First-principles data

[PBE0] ordered In0.6Ga0.4N [I-4m2]: theoretical largest spacing between adjacent energy levels near the Fermi level = 1.794 eV, theoretical energy gap between occupied and unoccupied states = 1.794 eV
[HISS] Al4InN2P3 [R3m]: theoretical largest spacing between adjacent energy levels near the Fermi level = 1.140 eV, theoretical energy gap between occupied and unoccupied states = 1.140 eV
[HSE06] ZnInGaSe3Te [P1]: theoretical largest spacing between adjacent energy levels near the Fermi level = 1.947 eV, theoretical energy gap between occupied and unoccupied states = 1.947 eV
[HSE06] GaIn6P3As4 [R3m], Te on the As site (site 4 of 4), 1-in-16 replacement: theoretical largest spacing between adjacent energy levels near the Fermi level = 0.610 eV, theoretical energy gap between occupied and unoccupied states = 0.000 eV
[HSE06] Ga8N7P [Cm], neutral N-site vacancy (site 5 of 5), cell size N_atoms = 32: theoretical largest spacing between adjacent energy levels near the Fermi level = 1.357 eV, theoretical energy gap between occupied and unoccupied states = 0.000 eV
[HSE06] FeNaS2O8 [C2/m], neutral H in an interstitial position, cell size N_atoms = 36 (remark: not the ground state): theoretical largest spacing between adjacent energy levels near the Fermi level = 2.483 eV, theoretical energy gap between occupied and unoccupied states = 0.176 eV, cell spin magnetic moment = 14 μ_B, largest atomic spin magnetic moment = 4.174 μ_B
[HSE06] ordered ZnS0.5Te0.5 [R3m]: theoretical largest spacing between adjacent energy levels near the Fermi level = 1.267 eV, theoretical energy gap between occupied and unoccupied states = 1.267 eV [measured: ZnS0.5Te0.5 (alloy): band gap 2.36 eV]
[HSE06] ZnCd4Se2Te3 [C2], I on the Te site (site 3 of 3), 1-in-9 replacement: theoretical largest spacing between adjacent energy levels near the Fermi level = 1.276 eV, theoretical energy gap between occupied and unoccupied states = 0.000 eV
[AK13] Mo3WS3Se5 [Pm], Cl on the S site (site 1 of 3), 1-in-6 replacement: theoretical largest spacing between adjacent energy levels near the Fermi level = 0.724 eV, theoretical energy gap between occupied and unoccupied states = 0.000 eV
[LDA+U] wadsleyite (Mg2SiO4) [Imma]: theoretical largest spacing between adjacent energy levels near the Fermi level = 4.808 eV, theoretical energy gap between occupied and unoccupied states = 4.808 eV [measured: Mg2SiO4 (forsterite, Pnma): optical gap 7.5 eV (single crystal, onset of absorption, possibly excitonic, band gap may be higher, optical transmission)]
[r2SCAN] Ru2Ge3 [P-4c2]: theoretical largest spacing between adjacent energy levels near the Fermi level = 0.460 eV, theoretical energy gap between occupied and unoccupied states = 0.460 eV [measured: band gap 0.34 eV (high-temperature, thermal gap)]
[SCAN+rVV10] YInO3 [Pnma]: theoretical largest spacing between adjacent energy levels near the Fermi level = 3.351 eV, theoretical energy gap between occupied and unoccupied states = 3.351 eV [measured: YInO3 (P63cm): band gap 3.8 eV (powder, diffuse reflectance edge)]
[vdW-DF-cx] ZrSn4S7Se3 [P3m1]: theoretical largest spacing between adjacent energy levels near the Fermi level = 0.542 eV, theoretical energy gap between occupied and unoccupied states = 0.542 eV
[HSE06] Hf2ZrGeO8 [I-42m], neutral F interstitial, 24-atom cell: theoretical largest spacing between adjacent energy levels near the Fermi level = 4.847 eV, theoretical energy gap between occupied and unoccupied states = 0.322 eV, cell spin magnetic moment = 0.998 μ_B, largest atomic spin magnetic moment = 0.254 μ_B
[GW (G0W0@r2SCAN)] Cu2ZnSiSTe3 [Cm]: theoretical largest spacing between adjacent energy levels near the Fermi level = 0.803 eV, theoretical energy gap between occupied and unoccupied states = 0.803 eV
[PBEsol+U] 2H-ScCuO2 [P63/mmc]: theoretical largest spacing between adjacent energy levels near the Fermi level = 2.861 eV, theoretical energy gap between occupied and unoccupied states = 2.861 eV [measured: ScCuO2 (3-layer polytype, R-3m): optical gap 3.88 eV (powder, UV-vis absorption spectra)]
[HSE06] Zn7HgS7Te [Pm]: theoretical largest spacing between adjacent energy levels near the Fermi level = 1.478 eV, theoretical energy gap between occupied and unoccupied states = 1.478 eV
[RS-DDH] Ruddlesden-Popper Ba2ZrO4 [I4/mmm]: theoretical largest spacing between adjacent energy levels near the Fermi level = 5.288 eV, theoretical energy gap between occupied and unoccupied states = 5.288 eV
[mTASK] CdI2-type HfSe2, Ru on the Hf site, Ru doping level: 25%: theoretical largest spacing between adjacent energy levels near the Fermi level = 0.456 eV, theoretical energy gap between occupied and unoccupied states = 0.000 eV [measured: undoped HfSe2 (1T octahedral layered, P-3m1): band gap 1.13 eV]
[SCAN0] beryllium cadmium mercury selenide BeCdHg6Se8 [P-42m]: theoretical largest spacing between adjacent energy levels near the Fermi level = 1.261 eV, theoretical energy gap between occupied and unoccupied states = 1.261 eV
[PBEsol] bismuth vanadium oxide BiVO4 [Pnna], W on the vanadium site, 1-in-8 replacement: theoretical largest spacing between adjacent energy levels near the Fermi level = 2.030 eV, theoretical energy gap between occupied and unoccupied states = 0.032 eV
[r2SCAN] TeSe2, Bi on the Te site in a sheet, 1-in-12 replacement (remark: doubtful: the cells may differ in a second way, such as a distortion that only some of them made, so their differences needn't come from the stated change): theoretical largest spacing between adjacent energy levels near the Fermi level = 1.122 eV, theoretical energy gap between occupied and unoccupied states = 1.122 eV
[HSE06] ordered CdS0.2Se0.8 [I-4m2], Ga on the Cd site (site 2 of 3), 1-in-15 replacement: theoretical largest spacing between adjacent energy levels near the Fermi level = 1.348 eV, theoretical energy gap between occupied and unoccupied states = 0.000 eV
[DSH] rubidium scandium thallium iodide RbScTl2I6 [R3]: theoretical largest spacing between adjacent energy levels near the Fermi level = 4.469 eV, theoretical energy gap between occupied and unoccupied states = 4.469 eV